YTiSi [P4/nmm] / DFT-PBE / a-axis length: 4.037 Å / c: 7.590 Å [measured: a = 4.029 Å (powder X-ray diffraction)]
SiGe [R3m] / DFT-r2SCAN / a-axis length: 3.923 Å / c: 67.24 Å
M'-type YTaO₄, nitrogen on the oxygen site (3-fold site), N doping level: 6.25% / DFT-PBE / a-axis length: 5.155 Å / lattice parameter b: 5.559 Å / c: 5.343 Å / mean distance between the dopant and the closest atom: 1.950 Å / ΔV/V (per-atom volumes): 0.894 %
Ni₂In₃ [P3̄m1], cadmium on the indium site (11-fold site), 1 in every 18 substituted / DFT-PBEsol / a-axis length: 4.354 Å / c: 5.271 Å / avg. dopant–NN distance (11 neighbors): 2.882 Å / ΔV/V (per-atom volumes): -0.195 %
HfPtS4, sheet / DFT-r2SCAN / a-axis length: 3.593 Å / lattice parameter b: 5.976 Å / mean nearest-neighbor separation: 2.440 Å / thickness excluding van der Waals radii: 2.908 Å / mean nearest-neighbour (NN) distance of hafnium for a coordination number of 6: 2.538 Å
Cd₄S₃Se [R3̄m], bromine on the sulfur site (site 2 of 2), 1 in every 12 substituted / DFT-PBEsol / a-axis length: 3.882 Å / c: 37.95 Å / avg. dopant–NN distance (6 neighbors): 2.885 Å / ΔV/V (per-atom volumes): 1.678 %
B2NP [P3m1] / DFT-PBE / a-axis length: 2.896 Å / c: 4.870 Å / ρ_calc: 3.126 g/cm³ / mean nearest-neighbor separation: 1.699 Å / shortest interatomic distance: 1.600 Å
Ta₂WMoC₄ [Amm2] / DFT-PBEsol / a-axis length: 2.952 Å / lattice parameter b: 5.687 Å / c: 10.25 Å